Simulation summary

Compound & Space group & System & experiment & Theory & Result \\
\hline
I6LiNa2Sb & P4/m & - & - & SevenNet-l3i5+D3(BJ) (machine-learned potential) & heat of formation -1.03 eV per atom \\
O5Ta2 & Pbam & - & O5Ta2 (Amm2): band gap = 4.0 eV (powder, diffuse reflectance) & revTPSS & computed minimum direct band gap 3.026 eV \\
InAlO3 & C2/m & - & - & DFT (PBEsol) & electron band mass 0.25 m0 \\
InGa5As6 & R3 & - & - & DFT (PBEsol) & density 5.367 g/cm³; avg. NN distance r_NN 2.464 Å; length of lattice vector a 6.999 Å; lattice constant c 19.97 Å; mean distance between the arsenic site and the 4 closest atoms 2.484 Å \\
Ge2Pd3Pt2Sn3 & P3m1 & - & - & PET-OMat-S (machine-learned potential) & modulus of rigidity (Hill average) 5.79 GPa; Young's modulus E in the Hill approximation 16.97 GPa; C11 85.83 GPa; C12 83.71 GPa; C13 74.24 GPa; C33 92.55 GPa \\
CaH2 & Pnma & constrained to the SrH2 lattice & - & LAK & computed energy gap 3.63 eV \\
As2CuInLi2 & R3m & at 10 GPa & - & DFT (PBE) & density of states within about 0.2 eV of the Fermi energy 0.037 states/eV per atom \\
CeCuGeH & P-3m1 & - & - & DFT (PBE) & heat of formation -0.57 eV per atom \\
ordered Ge0.9Si0.1 & I-4m2 & shear strain of +2.4% between the [001] and [100] directions & - & PET-MAD-S 1.6 (machine-learned potential) & energy relative to the unstrained structure 1.858 meV/atom; shear stress 1.107 GPa \\
AgCaGaSb2 & P3m1 & -2% isotropic strain within the (0001) plane & - & DFT (PBEsol) & computed energy gap 0.00 eV \\
Hf2O9SnSr3 & P4/mmm & - & - & GLLB-SC & directional harmonic mean hole mass ⟨1/m_h*⟩⁻¹ 1.948 m0 \\
BiMnSn & Fmmm & -2.25% isotropic strain within the (010) plane & - & DFT (LDA) & total magnetic moment per atom 0.95 Bohr magnetons per atom \\